First-principles data

AgHg2InTeSe3 (Cm, monoclinic) by r²SCAN => mean distance from Se to its 4 nearest neighbours 2.667 Å, mean distance from Te to its 4 nearest neighbours 2.800 Å
Sc2AlN3 (I4/mmm, tetragonal), uniaxial strain ∥ [001]: +0.75% by HSE06 => lowest optical phonon at the zone centre (negative if imaginary) 82.00 cm⁻¹
Ca2HfZrSb3P (Pm) by LAK (remark: doubtful: it includes the strain energy of another functional's geometry) => formation energy -0.88 eV per atom
α-NiS by r²SCAN => volume 13.2 Å³ per atom [measured: volume = 13.60 Å³/atom (diffraction)]
Cd4Mg3Se2Te5 (R3m) by HSE06 => calculated smallest direct gap 1.477 eV, hole mass (harmonic mean over directions) 0.373 m_e
CuBC4N4 (P-43m, cubic), -1.2% (111) biaxial strain by LDA => energy relative to the unstrained cell 0.738 meV/atom, mean in-plane stress, positive in tension -0.448 GPa
Ga2AlAsS3 (Cm) by r²SCAN => hole mass (harmonic mean over directions) 0.556 m_e, highest zone-centre vibration of the computed cell 503.0 cm⁻¹
Ba2SrIn2As2P2 (Cm, monoclinic) by GGA-PBEsol (remark: doubtful: the gap is so narrow that the bands may be inverted) => hole mass (harmonic mean over directions) 0.537 m_e
Li2AlInSe4 (I-4, tetragonal) by r²SCAN => static dielectric constant 7.7
ZrTiSi4 (Amm2, orthorhombic) by PBEsol+DMFT => calculated band gap 0.00 eV
MgHg4S4Se (R3m, rhombohedral), +1.6% (0001) biaxial strain by PBEsol+D3(BJ) (remark: doubtful: the gap is so narrow that the bands may be crossed or inverted) => calculated smallest direct gap 0.040 eV
Cd4BeTe5 (R3m, rhombohedral), +2% axial strain along [0001] at fixed cross-section by GGA-PBEsol => calculated smallest direct gap 0.755 eV